Calculated properties

tetragonal Ca3Mn2Si3O12 (I41/a, #88) by r²SCAN+U => largest local moment 3.38 μB, saturation magnetization 0.00 T, energy by which FM order is favored over the best competing order -2 meV per magnetic atom
orthorhombic LiMnSnO4 (Imma, #74) by r²SCAN+U => largest local moment 3.39 μB, saturation magnetization 0.00 T, energy by which FM order is favored over the best competing order -32 meV per magnetic atom
tetragonal Mn2Ni (I4/mmm, #139) by r2SCAN => largest local moment 3.73 μB, saturation magnetization 0.00 T, absolute spin polarisation at the Fermi level 0.00 %, energy by which FM order is favored over the best competing order -137 meV per magnetic atom
1T-VSe2 by r²SCAN+rVV10 (remark: the magnetic order is undecided) => largest local moment 1.23 μB, saturation magnetization 0.20 T, absolute spin polarisation at the Fermi level 83 %, energy by which FM order is favored over the best competing order 3 meV per magnetic atom
cubic Sr3V5O12 (Ia-3d, #230) by r²SCAN+U => largest local moment 1.62 μB, saturation magnetization 0.32 T, energy by which FM order is favored over the best competing order 19 meV per magnetic atom
rhombohedral Sc4C2S (R-3m, #166) by r2SCAN (remark: the magnetic order is undecided) => largest local moment 0.04 μB, saturation magnetization 0.04 T, absolute spin polarisation at the Fermi level 40 %
tetragonal ZrAgZn (I4mm, #107) by r2SCAN (remark: the magnetic order is undecided) => largest local moment 0.38 μB, saturation magnetization 0.00 T, absolute spin polarisation at the Fermi level 0.00 %, energy by which FM order is favored over the best competing order -1 meV per magnetic atom
In2V2O7 (C2/m) by r²SCAN+U (remark: the magnetic order is undecided) => largest local moment 0.87 μB, saturation magnetization 0.16 T, energy by which FM order is favored over the best competing order 0.0 meV per magnetic atom
β-USi2 (P6/mmm, #191) by r2SCAN => largest local moment 2.14 μB, saturation magnetization 0.00 T, absolute spin polarisation at the Fermi level 0.00 %, energy by which FM order is favored over the best competing order -59 meV per magnetic atom
orthorhombic Li6Fe2O7 (P21212, #18) by r²SCAN+U => largest local moment 3.08 μB, saturation magnetization 0.00 T, energy by which FM order is favored over the best competing order -61 meV per magnetic atom
monoclinic Ca2Cu(PO4)2 (C2/m, #12) by r²SCAN+U => largest local moment 0.72 μB, saturation magnetization 0.00 T, energy by which FM order is favored over the best competing order -11 meV per magnetic atom
monoclinic CuGa2(SeO3)4 (P21/c, #14) by r²SCAN+U+rVV10 (remark: the magnetic order is undecided) => largest local moment 0.73 μB, saturation magnetization 0.00 T, energy by which FM order is favored over the best competing order 0.0 meV per magnetic atom
trigonal Mn2Fe7 (P-3m1, #164) by r2SCAN => largest local moment 3.51 μB, saturation magnetization 2.71 T, absolute spin polarisation at the Fermi level 64 %, energy by which FM order is favored over the best competing order 54 meV per magnetic atom
V4AlSn (Cmmm) by r2SCAN => largest local moment 1.40 μB, saturation magnetization 0.00 T, absolute spin polarisation at the Fermi level 0.00 %, energy by which FM order is favored over the best competing order -31 meV per magnetic atom
hexagonal LaCdTl (P63/mmc, #194) by r2SCAN => largest local moment 0.14 μB, saturation magnetization 0.04 T, absolute spin polarisation at the Fermi level 22 %, energy by which FM order is favored over the best competing order 13 meV per magnetic atom
orthoferrite TmFeO3 by r2SCAN (remark: 4f moments left out) => largest local moment 3.79 μB, saturation magnetization 0.00 T, energy by which FM order is favored over the best competing order -278 meV per magnetic atom [observed: saturation magnetisation 0.014 T (orthoferrite, weak net moment)]
orthorhombic LuMn2O5 (Pbam, #55) by r2SCAN => largest local moment 3.15 μB, saturation magnetization 0.00 T, energy by which FM order is favored over the best competing order -27 meV per magnetic atom
Ba2VBr6 (P21/c) by r²SCAN+rVV10 (remark: the magnetic order is undecided) => largest local moment 2.54 μB, saturation magnetization 0.00 T, energy by which FM order is favored over the best competing order 0.0 meV per magnetic atom
CuHgMn2O6 (C2/m) by r²SCANh => largest local moment 2.52 μB, saturation magnetization 0.00 T, energy by which FM order is favored over the best competing order -54 meV per magnetic atom
cubic Fe2MnSi (F-43m, #216) by r2SCAN => largest local moment 3.12 μB, saturation magnetization 1.97 T, absolute spin polarisation at the Fermi level 41 %, energy by which FM order is favored over the best competing order 14 meV per magnetic atom [observed: Fe2MnSi (Fm-3m): saturation moment per atom 0.65 μB (magnetization)]
Ti3Co5 (Im-3m) by r2SCAN => largest local moment 1.90 μB, saturation magnetization 0.57 T, absolute spin polarisation at the Fermi level 63 %, energy by which FM order is favored over the best competing order 27 meV per magnetic atom
tetragonal CoSb2O4 (P42/mbc, #135) by r2SCAN (remark: the magnetic order is undecided) => largest local moment 2.56 μB, saturation magnetization 0.32 T [observed: ordered moment 3.73 μB (for Co)]
tetragonal La4Mn3RuSi4 (P-4m2, #115) by r²SCAN+rVV10 (remark: the magnetic order is undecided) => largest local moment 3.59 μB, saturation magnetization 0.09 T, absolute spin polarisation at the Fermi level 0.00 %, energy by which FM order is favored over the best competing order -128 meV per magnetic atom
Nd5Ga2 (C2/c) by r2SCAN (remark: 4f moments left out) => largest local moment 0.22 μB, saturation magnetization 0.16 T, absolute spin polarisation at the Fermi level 33 %, energy by which FM order is favored over the best competing order 8 meV per magnetic atom
tetragonal Fe3Co4Ga (P-4m2, #115) by r2SCAN => largest local moment 2.86 μB, saturation magnetization 1.92 T, absolute spin polarisation at the Fermi level 49 %, energy by which FM order is favored over the best competing order 93 meV per magnetic atom
cubic MgCr2Se4 (Fd-3m, #227) by r2SCAN => largest local moment 2.95 μB, saturation magnetization 0.45 T, energy by which FM order is favored over the best competing order 14 meV per magnetic atom
monoclinic LiVP2O7 (P21, #4) by r²SCAN+rVV10 => largest local moment 1.53 μB, saturation magnetization 0.18 T, energy by which FM order is favored over the best competing order 1 meV per magnetic atom
tetragonal CrTiTaO6 (P42nm, #102) by r²SCAN+U => largest local moment 2.42 μB, saturation magnetization 0.00 T, energy by which FM order is favored over the best competing order -3 meV per magnetic atom
tetragonal Cu4MnS4 (I-42m, #121) by r2SCAN => largest local moment 3.44 μB, saturation magnetization 0.23 T, absolute spin polarisation at the Fermi level 100 %, energy by which FM order is favored over the best competing order 37 meV per magnetic atom
tetragonal SrTi2As2O (P4/mmm, #123) by r2SCAN => largest local moment 0.37 μB, saturation magnetization 0.00 T, absolute spin polarisation at the Fermi level 0.00 %, energy by which FM order is favored over the best competing order -16 meV per magnetic atom
Na3Mn2Cl8 (C2/m) by r²SCAN+U+rVV10 => largest local moment 4.15 μB, saturation magnetization 0.35 T, absolute spin polarisation at the Fermi level 100 %, energy by which FM order is favored over the best competing order 5 meV per magnetic atom
Fe7Co (Im-3m) by r2SCAN => largest local moment 2.82 μB, saturation magnetization 2.55 T, absolute spin polarisation at the Fermi level 64 %, energy by which FM order is favored over the best competing order 181 meV per magnetic atom